First-principles data

When FeSbO4 [Cmmm] is calculated with PBEsol+U+SOC, the largest spin moment on one atom is 4.409 μB and the largest orbital moment on one atom, in size is 0.015 μB.
When chalcopyrite CdP2Si (-0.5% equibiaxial strain in (001)) is calculated with PET-OMat-S (machine-learned potential), the mean lattice thermal conductivity at 300 K is 12.21 W/(m K), the lattice thermal conductivity across the c axis at 300 K is 12.53 W/(m K), the lattice thermal conductivity along the c axis at 300 K is 11.58 W/(m K) and the mean lattice thermal conductivity at 300 K with a single isotope of each element is 12.57 W/(m K). Measurements on unstrained CdP2Si (I-42d) find a thermal conductivity of 13.6 W/(m K) (295 K). Measurements on unstrained CdP2Si (chalcopyrite, I-42d) find a thermal conductivity of 13.6 W/(m K) (single crystal).
When tetragonal AlB2N2P [I-4m2, No. 119] is calculated with DFT-PBEsol, the calculated smallest direct gap is 1.104 eV.
When Al3GaPAsSb2 [Amm2] is calculated with DFT-HSE06, the volume is 25.3 Å³/atom.
We ran DFT-r2SCAN on Ca6S5Se [C2/m] (remark: without LO-TO splitting) and found that its highest zone-center phonon is 276 cm-1.
When tetragonal Al2OY4 [I4/mmm, No. 139] is calculated with DFT-PBEsol (remark: doubtful: the average over energy may be far from the value at the Fermi level itself, and can even change the other way), the density of states within about 0.2 eV of the Fermi level is 0.602 states/eV per atom.
We ran DFT-HSE06 on hexagonal CoPW [P-62m, No. 189] (remark: doubtful: it includes the strain energy of another functional's geometry) and found that its formation energy is -0.29 eV/atom.
When hexagonal In4Sc3Si2 [P-62m, No. 189] is calculated with PET-MAD-S 1.6 (machine-learned potential), the volume is 21.2 Å³/atom.
When Mg9CdIn2 [P-3m1] is calculated with DFT-r2SCAN, the density of states within about 0.4 eV of the Fermi level is 0.388 states/eV per atom.
We ran DFT-PBEsol on monoclinic CrGaNb2O8 [C2/m, No. 12] (remark: doubtful) and found that its hole mass (harmonic mean over directions) is 4.639 m_e.
When cubic AlCa3O [Pm-3m, No. 221] (-0.5% uniaxial deformation along [110]) is calculated with SOGGA, the lowest optical phonon at the zone centre (negative if imaginary) is 149.0 cm⁻¹.
When α-Li2O is calculated with DFT-PBEsol, the lowest optical phonon at the zone centre (negative if imaginary) is 450.6 cm⁻¹, the mean lattice thermal conductivity at 300 K is 20.79 W/(m K) and the mean lattice thermal conductivity at 300 K with a single isotope of each element is 21.48 W/(m K).
When WZrO4 [Imm2] (on the lattice of WMoO4) is calculated with DFT-r2SCAN, the calculated band gap is 0.00 eV.
We ran DFT-r2SCAN on Pb7CdTe8 [Pmmm] (remark: doubtful) and found that its hole mass (harmonic mean over directions) is 0.114 m_e.
We ran DFT-HSE06 on CdMg2Cu2 [I4/mmm] (remark: without LO-TO splitting) and found that its highest zone-center phonon is 334 cm-1.
When orthorhombic MoNb2Ru [Pmmm, No. 47] is calculated with vdW-DF2, the lowest optical phonon at the zone centre (negative if imaginary) is 87.80 cm⁻¹.
We ran DFT-PBEsol on tetragonal Ge2Hf2NbTa [P-4m2, No. 115] and found that its bulk modulus is 167 GPa.
We ran DFT-PBEsol on rhombohedral GeO3Zn [R32, No. 155] and found that its lowest optical phonon at the zone centre (negative if imaginary) is 93.75 cm⁻¹, its mean lattice thermal conductivity at 300 K is 6.940 W/(m K), its lattice thermal conductivity across the c axis at 300 K is 6.120 W/(m K) and its mean lattice thermal conductivity at 300 K with a single isotope of each element is 7.050 W/(m K).
We ran DFT-PBEsol on BaNi2Pb2O7 [I4/mmm] (remark: not the ground state) and found that its density of states within about 0.4 eV of the Fermi level is 0.366 states/eV per atom, its spin polarisation near the Fermi level is 6.10 % and its largest spin moment on one atom is 1.351 μB.
We ran DFT-r2SCAN on monoclinic AgCu3In [Cm, No. 8] (under an applied pressure of 10 GPa) and found that its lowest optical phonon at the zone centre (negative if imaginary) is 113.0 cm⁻¹.
When tetragonal CsKLi4Rb2Te4 [I4mm, No. 107] is calculated with ωB97X, the calculated smallest direct gap is 7.128 eV.
We ran DFT-HSE06 on orthorhombic Hf3MoSi2 [Cmmm, No. 65] and found that its formation energy is -0.49 eV/atom.
When CdSbI [P21/m] is calculated with rVV10 (remark: doubtful: differences from other cells or methods may come from unequal k-meshes, smearings or other settings), the lowest optical phonon at the zone centre (negative if imaginary) is 10.41 cm⁻¹.
When orthorhombic AgMoRh [Imm2, No. 44] is calculated with DFT-PBEsol, the density is 11.42 g/cm³, the mean distance to the nearest neighbour is 2.702 Å, the lattice constant a is 2.764 Å, the lattice constant b is 3.877 Å, the lattice constant c is 8.320 Å and the mean distance from the Ag site to its 12 nearest neighbours is 2.770 Å.
When monoclinic BeCdHgSe3 [Cm, No. 8] is calculated with DFT-HSE06, the calculated band gap is 1.44 eV.
When trigonal Ag2FrRbTe2 [P-3m1, No. 164] is calculated with DFT-HSE06, the density is 5.780 g/cm³, the mean distance to the nearest neighbour is 3.173 Å, the lattice constant a is 4.849 Å, the lattice constant c is 11.00 Å and the mean distance from the Rb site to its 12 nearest neighbours is 3.819 Å.
We ran DFT-PBEsol on orthorhombic Hf4ScTi [Amm2, No. 38] and found that its density of states within about 0.2 eV of the Fermi level is 0.731 states/eV per atom.
When BaBi2O6 [P-31m] is calculated with PBEsol+D3(BJ), the volume is 17.4 Å³/atom.
When orthorhombic Al6NbZr [Cmmm, No. 65] is calculated with DFT-PBEsol, the resistivity at 300 K is 16.0 μΩ cm.
When monoclinic N2TiV2Zr [Pm, No. 6] is calculated with DFT-HSE06 (remark: doubtful: it includes the strain energy of another functional's geometry), the formation energy is -1.12 eV/atom.
When rhombohedral AlGaIn2P4 [R3m, No. 160] is calculated with DFT-HSE06, the formation energy is -0.45 eV/atom.
When B2 CoHf (constrained to the CoIn lattice) is calculated with WC, the density of states within about 0.2 eV of the Fermi level is 1.081 states/eV per atom, the mean Fermi velocity is 3.808 10⁵ m/s, the spin polarisation near the Fermi level is -13.83 % and the largest spin moment on one atom is 0.488 μB.